crystal, space group, case, method, remark, result, measured
CaAlLaAg, #99, -, DFT-r2SCAN, -, heat of formation -0.29 eV atom⁻¹, -
SrMgGa4, #187, -, r2SCAN+SOC, -, cell volume per atom 21.1 Å^3/atom, -
CaAg2Sn, Fm-3m, -, DFT-HSE06, -, heat of formation -0.35 eV atom⁻¹, -
Al4PAsSb2, #115, -, DFT-PBEsol, without LO-TO splitting, highest Γ-point phonon frequency 392 cm⁻¹, -
stannite-type Cu2HgSnTe4, -, (001)-plane biaxial strain: +2.25%, DFT-r2SCAN, without LO-TO splitting, highest Γ-point phonon frequency 182 cm⁻¹, -
L12 Ni3Fe, -, -, DFT-r2SCAN, -, mean density of states in a window of roughly ±0.4 eV centred on EF 0.610 states/eV per atom; degree of spin polarisation around EF -57.17 %; largest atomic spin magnetic moment 3.210 μ_B, "ordered moment = 2.97 μB (for Fe, neutron diffraction)"
NbSi4C5, #156, -, DFT-PBEsol, -, mean density of states in a window of roughly ±0.2 eV centred on EF 0.342 states/eV per atom, -
Mg5S3SeTe, #44, -, DFT-PBEsol, -, Debye characteristic temperature from elastic data 267.7 K, -
3R-MoSSe, #160, external pressure of 6 GPa, rev-vdW-DF2, -, computed minimum direct band gap 1.721 eV, -
NaBe4As3, #123, -, PET-MAD-S 1.6 (machine-learned potential), -, lowest Γ-point phonon frequency excluding acoustic modes (imaginary reported as negative) 71.75 cm⁻¹, -
Lu2TeS, R3m, -, PET-MAD-S 1.6 (machine-learned potential), -, lowest Γ-point phonon frequency excluding acoustic modes (imaginary reported as negative) 102.8 cm⁻¹, -
Al5P2AsSb2, #160, -, MACE-MPA-0 (machine-learned potential), -, G_VRH 30.99 GPa; aggregate Young's modulus Y (VRH) 81.37 GPa; C11 116.9 GPa; C12 49.46 GPa; C13 47.63 GPa; C33 129.8 GPa, -
TaNbCo4Al6, I4/mmm, +0.5% biaxial strain in the (100) plane, DFT-r2SCAN, -, cell volume per atom 13.1 Å^3/atom, -
LaInSiSn, #47, -, SCAN+rVV10, -, computed energy band gap 0.00 eV, -
ordered ScSi1.5Ge0.5, #166, -, MACE-MPA-0 (machine-learned potential), -, lowest Γ-point phonon frequency excluding acoustic modes (imaginary reported as negative) -42.47 cm⁻¹, -
SrSi4O9, #188, -, SevenNet-0 (machine-learned potential), -, bulk modulus 126 GPa, -
cubic Ca2Si, -, +3% [001] uniaxial strain, WC, -, "energy relative to the unstrained structure 6.528 meV atom⁻¹; uniaxial stress (+ tensile, − compressive) 2.341 GPa", -
Cs5F4Cl, #12, -, r2SCAN+D3(BJ)-ATM, -, heat of formation -2.75 eV atom⁻¹, -
WF3, #12, (001)-plane biaxial strain: +1.6%, r2SCAN+rVV10, -, unit-cell parameter a 4.610 angstrom; unit-cell parameter b 7.980 angstrom; c lattice constant 5.376 angstrom; theoretical density 8.441 g/cm³; nearest-neighbor distance averaged over all atoms 2.061 angstrom; smallest first-neighbour distance of tungsten 2.059 angstrom, -
HfCu6Ga, #123, -, DFT-PBEsol, -, heat of formation -0.02 eV atom⁻¹, -
In3GaAsPSb2, Cm, -1% biaxial strain in the (001) plane, DFT-r2SCAN, -, cell volume per atom 29.1 Å^3/atom, -
TaAlB, #63, -, DFT (LDA), -, cell volume per atom 12.1 Å^3/atom, -
MgRh3B, #38, -, DFT-PBEsol, -, computed energy band gap 0.00 eV, -
MgBeGe2As4, #82, using the MgBeSn2As4 cell parameters, rSCAN, -, computed energy band gap 0.54 eV, -
LiCuSc2Se4, I-42m, -, sX-LDA, -, average electron effective mass 1.05 m₀, -
Nb2AgC, R-3m, -, DFT-PBEsol, -, cell volume per atom 14.8 Å^3/atom, -
Ga3AlP3Sb, #160, -, SG4, -, harmonic mean of the directional hole effective masses 0.182 m₀, -
M'-LuTaO4, P2/c, -, DFT-r2SCAN, -, computed energy band gap 4.55 eV, -
scheelite-type HfSiO4, #88, (110)-plane biaxial strain: +1.2%, DFT (LDA), -, computed minimum direct band gap 4.912 eV, -
AlAg2, #139, -, DFT (LDA), -, mean density of states in a window of roughly ±0.2 eV centred on EF 0.242 states/eV per atom; average Fermi velocity 11.54 10⁵ m/s, -
B2 AuMg, -, -, BEEF-vdW, -, mean density of states in a window of roughly ±0.4 eV centred on EF 0.287 states/eV per atom; maximum zone-centre phonon frequency ω_max of the modelled cell 240.6 cm⁻¹, -
AgCuHgPbSe4, I-4, -, BEEF-vdW, -, heat of formation -0.16 eV atom⁻¹, -